First-principles data

We ran r²SCAN on MoCoB in Pnma and found that its room-temperature resistivity is 40 uOhm cm. We ran r²SCAN on the Ba-Cu compound BaCu in #194 and found that its room-temperature resistivity is 32 uOhm cm. When lanthanum rhodium silicide (LaRh6Si4) in #187 is calculated with r²SCAN, the room-temperature resistivity is 22 uOhm cm. We ran r²SCAN on the Sc-Ni-Sn compound Sc2Ni2Sn in #127 and found that its room-temperature resistivity is 27 uOhm cm. When HfFe4Al8 in I4/mmm is calculated with GGA-PBEsol, the room-temperature resistivity is 20 uOhm cm. We ran PBEsol + spin-orbit coupling on Cu3Au-type MgPt3 and found that its room-temperature resistivity is 19 uOhm cm. We ran r²SCAN on L21 InPd2Y and found that its room-temperature resistivity is 22 uOhm cm. When the Fe-Al compound Fe2Al in #164 is calculated with GGA-PBEsol, the room-temperature resistivity is 8 uOhm cm. We ran r²SCAN on NbPSe in #71 and found that its room-temperature resistivity is 55 uOhm cm. We ran r²SCAN on L12 Ir3Ta in #221 and found that its room-temperature resistivity is 8 uOhm cm. When the La-Mg-Ag compound LaMgAg in #189 is calculated with r²SCAN, the room-temperature resistivity is 83 uOhm cm. We ran r²SCAN on Y3HfN4 in Cmmm and found that its room-temperature resistivity is 15 uOhm cm. When L12 Cu3Pd is calculated with r²SCAN, the room-temperature resistivity is 3 uOhm cm. We ran r²SCAN on the Ba-Ga-Al compound Ba3Ga2Al3 in #194 and found that its room-temperature resistivity is 96 uOhm cm. When the Fe-Pd-Cu compound FePd6Cu in #123 is calculated with GGA-PBEsol, the room-temperature resistivity is 6 uOhm cm. When kagome FeSn is calculated with GGA-PBEsol, the room-temperature resistivity is 30 uOhm cm. Measurements on it find a resistivity of 75 μΩ cm (single crystal, along c, 295 K, low end of the abstract's range over current directions). When lanthanum germanide (LaGe) in #63 is calculated with r²SCAN, the room-temperature resistivity is 66 uOhm cm. In the lab, LaGe (Pnma) shows a resistivity of 67 μΩ cm (298 K). We ran PBEsol + spin-orbit coupling on TiW3 in Fm-3m and found that its room-temperature resistivity is 8 uOhm cm. We ran r²SCAN on niobium sulfide (Nb3S2) in #139 and found that its room-temperature resistivity is 32 uOhm cm. When calcium copper silicide (CaCu2Si2) in #139 is calculated with r²SCAN, the room-temperature resistivity is 8 uOhm cm. We ran r²SCAN on strontium gallium germanide (SrGaGe) in #194 and found that its room-temperature resistivity is 110 uOhm cm. We ran PBEsol + spin-orbit coupling on Ir2NbAl in P4/mmm and found that its room-temperature resistivity is 10 uOhm cm. We ran r²SCAN on the Sr-Mg-Pt compound SrMg2Pt in #63 and found that its room-temperature resistivity is 19 uOhm cm. We ran r²SCAN on MoRu3 in P-6m2 and found that its room-temperature resistivity is 18 uOhm cm. We ran r²SCAN on the La-Ni compound LaNi in #63 and found that its room-temperature resistivity is 43 uOhm cm. We ran r²SCAN on cubic Al3Ti and found that its room-temperature resistivity is 11 uOhm cm. As measured, Al3Ti (phase not stated) has a resistivity of 16.5 μΩ cm (fused sample). We ran PBEsol + spin-orbit coupling on GeSb3Zr5 in #193 and found that its room-temperature resistivity is 62 uOhm cm. We ran r²SCAN on CPV2 MAX phase and found that its room-temperature resistivity is 19 uOhm cm. We ran r²SCAN on strontium calcium nitride (SrCaN) in #12 and found that its room-temperature resistivity is 10 uOhm cm. When lanthanum osmium germanide (LaOsGe3) in #107 is calculated with PBEsol + spin-orbit coupling, the room-temperature resistivity is 33 uOhm cm. We ran GGA-PBEsol on the Fe-Ni-Pt compound Fe2NiPt3 in #65 and found that its room-temperature resistivity is 5 uOhm cm. When platinum tin phosphide (Pt5SnP) in #123 is calculated with PBEsol + spin-orbit coupling, the room-temperature resistivity is 39 uOhm cm.